{"formula": "rhombohedral Tl₂Pd₃Li₃", "sg": "R3m, rhombohedral", "case": "(112̄0) surface plane, slab: large", "xc": "r²SCAN", "adsorption energy of O by r2SCAN [eV]": -0.48, "adsorption energy of CO by r2SCAN [eV]": -1.31, "adsorption energy of O less that of CO by r2SCAN [eV]": 0.834}
{"formula": "hexagonal Os₃LuB₂", "sg": "P6/mmm, hexagonal", "xc": "r²SCAN", "volume [Å³/atom]": 13, "lab value": "volume = 13.16 Å³/atom (diffraction)"}
{"formula": "HfZr4N", "sg": "C2/c", "case": "interstitial N", "xc": "r²SCAN", "binding energy of one added N atom [eV]": 4.19, "volume that one added N atom takes up [Å³]": 1.9, "change of the cell's net moment with one N atom added [μB]": 0.00}
{"formula": "monoclinic RhNi₃Si₄", "sg": "P2₁/m, monoclinic", "xc": "r²SCAN", "density [g/cm³]": 6.52, "energy above competing phases [meV/atom]": 3, "cohesive energy [eV/atom]": 5.32, "states at Fermi level [per eV per atom]": 0.25}
{"formula": "rhombohedral IrMn₃Zr₂", "sg": "R3̄m, rhombohedral", "xc": "r²SCAN", "remark": "the magnetic order is undecided", "magnetic moment [μB/atom]": 0.4}
{"formula": "cubic MgO", "sg": "Fm3̄m, cubic", "xc": "r²SCAN+rVV10", "density [g/cm³]": 3.62, "cohesive energy [eV/atom]": 5.36, "lab value": "density = 3.58 g/cm³ (Irtran 5), cohesive energy = 5.39 eV per atom"}
{"formula": "orthorhombic BiInTi₆", "sg": "Amm2, orthorhombic", "xc": "r²SCAN", "shear modulus [GPa]": 41, "Young's modulus [GPa]": 107}
{"formula": "Hf3Si2", "sg": "P4/mbm", "case": "dilute As solute", "xc": "r²SCAN", "heat of solution of As on Si's site [eV]": -1.74, "heat of solution of As on Si's site at saturation [eV]": 0.06, "change of volume by one atom of As on Si's site [Å³]": 1.3, "binding energy of As on Si's site with a vacancy [eV]": 0.62}
{"formula": "LaCu3Cr4O12", "sg": "Im-3", "xc": "r²SCAN+U", "computed least direct gap [eV]": 0.79, "computed band gap with spin-orbit coupling [eV]": 0.64}
{"formula": "triclinic Mn₅Li₂Si₅O₁₆", "sg": "P1, triclinic", "case": "(110) surface plane", "xc": "r²SCAN+U", "surface energy [J/m2]": 1.0}
{"formula": "tetragonal SnBeK₂Te₄", "sg": "I4̄2m, tetragonal", "case": "(110) surface plane", "xc": "r²SCAN+rVV10", "surface energy [J/m2]": 0.3}
{"formula": "tetragonal Ti₃B₂", "sg": "P4/mbm, tetragonal", "xc": "r²SCAN", "volume [Å³/atom]": 12}
{"formula": "rhombohedral Sb₄Te₃Se₃", "sg": "R3m, rhombohedral", "xc": "HSE06", "computed band gap [eV]": 0.3, "lab value": "Sb2Se1.5Te1.5 (alloy): optical gap = 0.09 eV (optical properties)"}
{"formula": "cubic Mn₇CaO₁₂", "xc": "r²SCAN", "shear modulus [GPa]": 91, "Young's modulus [GPa]": 238}
{"formula": "Sc8Si7O24(AsO4)", "sg": "Cm", "xc": "r²SCAN0", "computed band gap [eV]": 3.0}
{"formula": "cubic Ag₃Ge₅P₆", "sg": "I4̄3m, cubic", "xc": "r²SCAN+rVV10", "density [g/cm³]": 5.29, "energy above competing phases [meV/atom]": -16, "cohesive energy [eV/atom]": 3.70}